Calculated properties

| Compound | Symmetry | System | Theory | Result | experiment |
|---|---|---|---|---|---|
| 8H-SiC | - | pressurized to 4 GPa | PBEsol | min. optical phonon freq. at Γ (imag. as negative) 109.5 cm⁻¹; direction-averaged optical dielectric constant 7.118; directionally averaged long-wavelength refractive index 2.668; double refraction (n<sub>e</sub> − n<sub>o</sub>) 0.039 | SiC (8-layer polytype, P63mc): size of the birefringence = 0.0377 (doped, at 584 nm, interference fringes in a prism); SiC (phase not stated) at ambient pressure: electronic permittivity = 6.7 (approximate), refractive index = 2.654 |
| AlBN<sub>2</sub> | #31 | pressurized to 4 GPa | r2SCAN | min. optical phonon freq. at Γ (imag. as negative) 296.0 cm⁻¹; lattice thermal conductivity at 300 K, averaged over x, y and z 74.53 W m-1 K-1; Tr(κ<sub>L</sub>)/3 at 300 K with zero isotopic mass variance 76.26 W m-1 K-1 | - |
| In<sub>3</sub>IrAu<sub>2</sub> | #123 | at the lattice parameters of Mg<sub>3</sub>IrAu<sub>2</sub> | PBEsol | min. optical phonon freq. at Γ (imag. as negative) 61.81 cm⁻¹ | - |
| Ag<sub>2</sub>GeS<sub>3</sub> | #9 | +1% (010) biaxial strain, out-of-plane dimension fixed | r2SCAN | min. optical phonon freq. at Γ (imag. as negative) 22.37 cm⁻¹ | - |
| BeSe | P42/mnm | -1% uniaxial strain along [001] | PET-MAD-S 1.6 (machine-learned potential) | min. optical phonon freq. at Γ (imag. as negative) 45.06 cm⁻¹; lattice thermal conductivity at 300 K, averaged over x, y and z 39.73 W m-1 K-1; basal-plane (⊥ c) lattice thermal conductivity at T = 300 K 32.56 W m-1 K-1; c-axis κ<sub>lat</sub> at 300 K 54.08 W m-1 K-1; Tr(κ<sub>L</sub>)/3 at 300 K with zero isotopic mass variance 52.86 W m-1 K-1 | - |
| Ga<sub>4</sub>P<sub>2</sub>AsSb | #121 | - | r2SCAN | min. optical phonon freq. at Γ (imag. as negative) 85.50 cm⁻¹; lattice thermal conductivity at 300 K, averaged over x, y and z 29.23 W m-1 K-1; basal-plane (⊥ c) lattice thermal conductivity at T = 300 K 30.59 W m-1 K-1; c-axis κ<sub>lat</sub> at 300 K 26.51 W m-1 K-1; Tr(κ<sub>L</sub>)/3 at 300 K with zero isotopic mass variance 29.93 W m-1 K-1 | - |
| Cd4Cl3FAt4 | I-42m | - | PET-MAD-S 1.6+D3(BJ) (machine-learned potential) | min. optical phonon freq. at Γ (imag. as negative) -72.56 cm⁻¹ | - |
| SnGe<sub>12</sub>Si<sub>3</sub> | #156 | biaxial ε<sub>∥</sub> = +1.5%, (0001) plane | PBEsol | min. optical phonon freq. at Γ (imag. as negative) 31.38 cm⁻¹ | - |
| Ba2LuAgO4 | P4/mmm | on the lattice of Ba2ScAgO4 | r2SCAN | min. optical phonon freq. at Γ (imag. as negative) 55.66 cm⁻¹ | - |
| InGa<sub>3</sub>AsBi<sub>3</sub> | #38 | biaxial ε<sub>∥</sub> = +0.5%, (001) plane | r2SCAN | min. optical phonon freq. at Γ (imag. as negative) 30.95 cm⁻¹ | - |
| TiSiO4 | Cmmm | at 15 GPa | PBEsol | min. optical phonon freq. at Γ (imag. as negative) 119.6 cm⁻¹; lattice thermal conductivity at 300 K, averaged over x, y and z 38.41 W m-1 K-1; Tr(κ<sub>L</sub>)/3 at 300 K with zero isotopic mass variance 38.88 W m-1 K-1 | - |
| RhSn<sub>2</sub> | #140 | biaxial ε<sub>∥</sub> = +1%, (001) plane | HISS | min. optical phonon freq. at Γ (imag. as negative) 91.24 cm⁻¹ | - |